{"compound": "ordered Rb0.2Na0.8I(010) slab", "space_group": "C2/m", "system": "6.9 Å thick film", "method": "PBEsol", "calculated band gap [eV]": 3.0}
{"compound": "AlZn2NO2(100) slab", "space_group": "Cmc21", "system": "9.5 Å thick film", "method": "r2SCAN", "calculated band gap [eV]": 2.5}
{"compound": "L21 AlNi2Hf(110) slab", "system": "6.4 Å thick film", "method": "HSE06", "calculated band gap [eV]": 0.0, "lab value": "bulk AlNi2Hf (Heusler, Fm-3m): band gap = 0 eV (a metal, no gap)"}
{"compound": "Tl2HSBr", "system": "(100)-oriented film, about 12 Å thick, orientation given in the ordered crystal's axes, with cesium in place of the outermost thallium", "method": "HSEsol", "calculated band gap [eV]": 2.6}
{"compound": "CaPtAl", "system": "(10-10) film, about 12 Å thick (on the ordered crystal's own axes), with Zr for the outermost Ca", "method": "N12", "calculated band gap [eV]": 0.0}
{"compound": "hafnium niobium carbide (Hf2NbC3)", "space_group": "I4/mmm", "system": "(001) face, 6.8 Å thick film", "method": "HSE06", "calculated band gap [eV]": 0.0}
{"compound": "Sc4AsTe3(100) slab", "space_group": "I4/mmm", "system": "8.5 Å thick film", "method": "HSE06", "calculated band gap [eV]": 0.0}
{"compound": "W-Ir-Al compound WIr2Al", "system": "(110)-oriented film, ≈10 Å thick, Al → Ag substitution at the outermost Al sites", "method": "r2SCAN", "calculated band gap [eV]": 0.0}
{"compound": "ReWSSe3", "space_group": "Pmn21", "system": "nanosheet, thickness of 2 layers", "method": "LDA", "calculated band gap [eV]": 0.0}
{"compound": "ordered Cs0.5Rb0.5Ag3Te2", "space_group": "C2/m", "method": "HSE06", "calculated band gap [eV]": 2.7}
{"compound": "lead cadmium tin telluride (PbCd2Sn2Te5)", "space_group": "Cm", "method": "LDA", "calculated band gap [eV]": 0.0}
{"compound": "tin selenide (SnSe3)", "space_group": "P21/m", "method": "LDA", "calculated band gap [eV]": 0.0}
{"compound": "ordered Mg1.5Cd0.5SnO4", "space_group": "Pm", "method": "r2SCAN", "calculated band gap [eV]": 2.9}
{"compound": "TiAl3-type Ni3Ta(100) slab", "system": "5.4 Å thick film", "method": "HSE06", "calculated band gap [eV]": 0.0}
{"compound": "Ca2Ge3O8(110) slab", "space_group": "C2/m", "system": "15.4 Å thick film", "method": "HISS", "calculated band gap [eV]": 5.8}
{"compound": "Cu3CaSi3GeO12", "space_group": "R-3", "method": "HSE06", "calculated band gap [eV]": 4.2}
{"compound": "Rh3GeBi2(100) slab", "space_group": "Cmc21", "system": "17.4 Å thick film", "method": "HISS", "calculated band gap [eV]": 0.0}
{"compound": "barium magnesium bismuth hydride (BaMgBiH)", "space_group": "P3m1", "system": "(11-20) face, 7.2 Å thick film", "method": "r2SCAN", "calculated band gap [eV]": 1.7}
{"compound": "Ta3W2Mo", "space_group": "P2/m", "system": "(100) surface, 5.6 Å film", "method": "r²SCAN+SOC", "calculated band gap [eV]": 0.0}
{"compound": "Mg-W-Rh compound MgWRh2", "space_group": "P4/mmm", "system": "(110) face, 6.1 Å thick film", "method": "HSE06", "calculated band gap [eV]": 0.0}
{"compound": "Ru2Co", "space_group": "P-3m1", "system": "(0001) surface, 18.9 Å film", "method": "MS-B86bl", "calculated band gap [eV]": 0.0}
{"compound": "ordered Mg0.25Hg0.25Zn0.5Te0.75Se0.25", "space_group": "Cm", "method": "HSE06", "calculated band gap [eV]": 1.7}
{"compound": "orthorhombic Cu3Ge(001) slab", "system": "13.5 Å thick film", "method": "PBEsol", "calculated band gap [eV]": 0.0}
{"compound": "HfTaC2", "space_group": "P4/nmm", "system": "(100) surface, 6.4 Å film", "method": "r2SCAN", "calculated band gap [eV]": 0.0}
{"compound": "calcium nickel oxide (Ca2Ni3O8)", "space_group": "C2/m", "system": "(110) face, 15.0 Å thick film", "method": "HSEsol", "calculated band gap [eV]": 2.0}
{"compound": "palladium gold tin antimonide (PdAuSn6Sb2)", "space_group": "C2", "system": "(100) face, 17.4 Å thick film", "method": "HSE06", "calculated band gap [eV]": 0.0}
{"compound": "V-W-Mo compound V2WMo2", "space_group": "R-3m", "system": "(0001) face, 17.7 Å thick film", "method": "PBEsol", "calculated band gap [eV]": 0.0}
{"compound": "K2TeBr4I2", "space_group": "C2/m", "method": "r²SCAN+SOC", "calculated band gap [eV]": 2.0}
{"compound": "Ir4SbAs3Te4", "space_group": "P1", "method": "HSE06", "calculated band gap [eV]": 1.3}
{"compound": "SrNiCu2Ga4", "space_group": "R-3m", "method": "HSE06", "calculated band gap [eV]": 0.0}
{"compound": "zirconium niobium selenide (Zr2NbSe6)", "space_group": "C2/m", "method": "HSE06+D3(BJ)", "calculated band gap [eV]": 0.0}
{"compound": "SrTiO3", "space_group": "R-3", "method": "HSE06", "calculated band gap [eV]": 5.4, "lab value": "SrTiO3 (Pm-3m): band gap = 3.2 eV (powder, photoelectrochemical photocurrent spectrum)"}